Calculated properties

BaSn2IF5 (space group Pmma) by r²SCAN+rVV10 -> ΔHf -2.78 eV atom⁻¹
Ba2IrPt2 (space group Cmce) by r²SCAN -> volume per atom 25.1 Å^3/atom
rock-salt ZrO (space group Fm-3m), (111) surface, another cut by GGA-PBE -> E_surf 0.75 J/m²
ordered GaSb0.5P0.5 (space group I-42d), gap: HSE06, wavelength: 589, thickness: 500 by r²SCAN+rVV10 with independent particles and HSE06's gap, at long wavelengths -> static refractive index in the independent-particle approximation 3.36, zero-frequency birefringence at the independent-particle level 0.014
Co2HfGe (space group Fm-3m), pair: Ge Hf by PET-OMATPES, in a cluster expansion on structures that the potential relaxed and DFT didn't (remark: or higher) -> order–disorder Tc (MLIP cluster expansion) 4000 K, complete disordering temperature (MLIP-based cluster expansion) 4000 K
GaSb with 10^20.15 zinc dopant atoms per cubic centimetre, synthesized at 700 °C with the anion share set to 0.75 by HSE (33% exact exchange) defect energies in mass action -> log₁₀ of the valence-band hole concentration in cm⁻³ 20.15, supersaturation Δμ -0.264 eV
Zn2TiO4 (space group Imma) by r²SCAN -> density 5.34 g/cm^3, decomposition energy (negative if stable) 31 meV atom⁻¹, cohesive energy Ec 5.05 eV atom⁻¹; vs experimental value: Zn2TiO4 (spinel, Fd-3m): density 5.12 g/cm³
Cs2Cd2O3 (space group C2/m) by r²SCAN+rVV10 -> volume per atom 21.6 Å^3/atom
H3C–Si(O)(O)–Si–OH surface dimer under −2% strain by GGA-PBE -> strain and crowding energy E_strain+crowding 0.98 eV per dimer, ionisation energy 3.84 eV
PbSb2O6-type CaSb2O6 by r²SCAN -> density 5.24 g/cm^3, decomposition energy (negative if stable) -78 meV atom⁻¹, cohesive energy Ec 4.76 eV atom⁻¹
Na2HfO3 (space group C2/m) by r²SCAN -> density 6.17 g/cm^3, decomposition energy (negative if stable) -100 meV atom⁻¹, cohesive energy Ec 5.69 eV atom⁻¹
ZrTi2Ge (space group P4/mmm) by r²SCAN -> density 5.96 g/cm^3, decomposition energy (negative if stable) 17 meV atom⁻¹, cohesive energy Ec 5.34 eV atom⁻¹, density of states at the Fermi level 0.66 per eV per atom
Pb2AuBr5 (space group P21/c) by r²SCAN+rVV10 -> volume per atom 30.5 Å^3/atom
BaZnOS (space group Cmcm) by r²SCAN -> hydrogenic donor binding energy 41.20 meV, orbit radius of a donor electron in the hydrogenic model 11.5 Å, static dielectric constant for point-charge screening 15.1
Os (space group P63/mmc) by GGA-PBE -> net magnetization 0.00 μB/atom
arsenic-doped WSe2 with a dopant concentration of 10^17.1 cm⁻³, annealed at 425 °C after growth at 1100 °C, an anion share of 0.3 and a hydrogen partial pressure of 10^−3.5 bar by r²SCAN -> log₁₀ of the valence-band hole concentration in cm⁻³ 16.99, acceptor energy level 0.0903 eV, log₁₀(solubility/cm⁻³) 19.96, supersaturation Δμ -0.970 eV
orthorhombic Ca2Si (space group Pnma), (011) facet by r²SCAN -> E_surf 0.80 J/m²
YSiAs2F13 (space group P1) by r²SCAN with spin-orbit coupling -> VBM spin splitting (r2SCAN) 3 meV, Rashba parameter at the VBM (r2SCAN) 0.03 eV Å, spin splitting at the bottom of the conduction band with the r2SCAN meta-GGA 11 meV, r2SCAN Rashba coefficient αR at the CBM 0.06 eV Å, single-axis share of the spin texture at the conduction band minimum in r²SCAN 69 %
Cu2Sb-type MnAlGe by r²SCAN -> volume per atom 14.8 Å^3/atom; vs experimental value: volume 15.15 Å³/atom (diffraction)
ThNF (space group R-3m) by r²SCAN -> ΔHf -3.13 eV atom⁻¹
CsBa4Au5 (space group Cmcm), (010) facet by GGA-PBE -> E_surf 0.24 J/m²
LiSb2AsO8 (space group Cmmm) by r²SCAN+rVV10 -> ΔHf -1.59 eV atom⁻¹
Ca2H2S3 (space group R-3m) by r²SCAN -> volume per atom 20.3 Å^3/atom
Zr2Br6Cl (space group C2/m) by HSE -> theoretical lowest direct bandgap 1.34 eV